{"formula": "LiPuAs2", "sg": "P21/m", "xc": "r²SCAN", "remark": "the magnetic order is undecided", "largest site-resolved magnetic moment [μ_B]": 4.82, "saturation magnetic polarisation Js [T]": 0.00, "abs(P(EF)) [%]": 0.00, "ferromagnetic stabilization energy relative to the lowest competing magnetic order [meV per magnetic atom]": -4}
{"formula": "Co₅Rh₄", "sg": "I4/mmm", "xc": "r²SCAN", "largest site-resolved magnetic moment [μ_B]": 2.18, "saturation magnetic polarisation Js [T]": 1.438, "abs(P(EF)) [%]": 51, "ferromagnetic stabilization energy relative to the lowest competing magnetic order [meV per magnetic atom]": 130}
{"formula": "MnCoGa", "sg": "P3̄m1", "xc": "r²SCAN", "largest site-resolved magnetic moment [μ_B]": 3.54, "saturation magnetic polarisation Js [T]": 0.00, "abs(P(EF)) [%]": 0.00, "ferromagnetic stabilization energy relative to the lowest competing magnetic order [meV per magnetic atom]": -25}
{"formula": "PdCrO2", "sg": "R-3m", "xc": "r²SCAN", "largest site-resolved magnetic moment [μ_B]": 2.34, "saturation magnetic polarisation Js [T]": 0.00, "abs(P(EF)) [%]": 0.00, "ferromagnetic stabilization energy relative to the lowest competing magnetic order [meV per magnetic atom]": -38, "lab value": "ordered moment 2.2 μB (delafossite, single crystal, for Cr, 2 K, single-crystal neutron diffraction)"}